First-principles data

compound  space group  system  functional  mean atomic volume [Å³/atom]  lab value
Ga5N2PAs2  R3m  -  PET-MAD-S 1.6 (machine-learned potential)  17  -
CoN  Fm-3m, no. 225  -  MACE-MPA-0 (machine-learned potential)  8  -
Ba3SrGe2O6  P-3m1  -1% biaxial strain in the (10-10) plane  PBEsol  18  -
PbZn5S4Se2  P3m1, no. 156  -  PBEsol  22  -
normal spinel Mg2SnO4  -  -  MACE-MPA-0 (machine-learned potential)  12  -
Pt2CoNiAl6  Pm, no. 6  +3% biaxial strain in the (001) plane  PET-OMat-S (machine-learned potential)  16  -
wurtzite ZnS  P63mc  -3% biaxial strain in the (11-20) plane  Stillinger-Weber (force field)  19  unstrained ZnS (P63mc): volume 19.81 Å³/atom (diffraction)
In2AlPAs2  Imm2  -  r²SCAN  26  -
ordered Hf0.5Zr0.5NbGa  P4/mmm, no. 123  -  PET-MAD-S 1.6 (machine-learned potential)  19  -
ordered In0.5Al0.5Te  Pnma, no. 62  -  PBEsol  30  -
YGaN2  C2/m, no. 12  -  r²SCAN  12  -
HfMo3N4  C2/m, no. 12  -  PET-MAD-S 1.6 (machine-learned potential)  10  -